Simulation summary

1. zirconium monogermanide (Pnma, #62), (100) facet, 3.5 Å thick layer: PBE work function Φ 3.19 eV
2. eta-AuSn4 (Ccce, #68), (001) facet, 13.0 Å thick layer: r²SCAN work function Φ 4.26 eV
3. FeMoSi2, film with its surfaces parallel to the (001) planes, about 9 Å thick, orientation given in the ordered crystal's axes, with chromium in place of the outermost molybdenum: PBE work function Φ 4.10 eV
4. VGe2As (R3m, #160), two-dimensional crystal, 2-layer slab: LDA work function Φ 4.75 eV
5. TiNbRu2 (P4/mmm, #123), (110) facet, 8.7 Å thick layer: PBE work function Φ 4.44 eV
6. elemental magnesium (R-3m, #166), (11-20) facet, 9.6 Å thick layer: LDA work function Φ 3.14 eV [experimental value: Mg (P63/mmc): work function 3.66 eV]
7. MnNiCl2I2 (Cm, #8), two-dimensional crystal, 2-layer slab: LDA (remark: doubtful) work function Φ 5.06 eV
8. TiHfCN (R3m, #160), (11-20) facet, 4.7 Å thick layer: PBE work function Φ 3.49 eV